- MgCdGe2P4 (I-4): DFT (PBE) (remark: doubtful: it includes the strain energy of another functional's geometry) ΔH_f -0.23 eV per atom
- orthorhombic Al4AsSb3 (Amm2): PBEsol+D3 (remark: doubtful: it includes the strain energy of another functional's geometry) ΔH_f -0.16 eV per atom
- tetragonal HfZrSi2O8 (I-4m2): SevenNet-l3i5 (machine-learned potential) ΔH_f -3.14 eV per atom
- monoclinic In2GaAl3Sb2As4 (Cm): DFT (r2SCAN) ΔH_f -0.40 eV per atom
- trigonal Sc2InAl3N6 (P31m): PET-OMat-S+D3(BJ) (machine-learned potential) ΔH_f -1.27 eV per atom
- Zn2CdSn3O6 (Cm): SevenNet-l3i5+D3(BJ) (machine-learned potential) ΔH_f -1.22 eV per atom
- orthorhombic Ag3Cu3Sn2 (Pmm2): PBE+D3(BJ) (remark: doubtful: it includes the strain energy of another functional's geometry) ΔH_f 0.07 eV per atom
- GeSi3C3Sn (Cm): DFT (LDA) (remark: doubtful: it includes the strain energy of another functional's geometry) ΔH_f 0.27 eV per atom
- rhombohedral CoAuIn2Al2 (R-3m): DFT (r2SCAN) ΔH_f -0.21 eV per atom
- monoclinic W5Mo3 (C2/m): MACE-MPA-0 (machine-learned potential) ΔH_f 0.00 eV per atom
- triclinic InGa3AlBP6 (P1): DFT (r2SCAN) ΔH_f -0.43 eV per atom
- beta-silicon nitride: DFT (PBEsol) ΔH_f -1.22 eV per atom; vs experiment: formation enthalpy -828 kJ/mol (powder, 298.15 K, fluorine combustion calorimetry)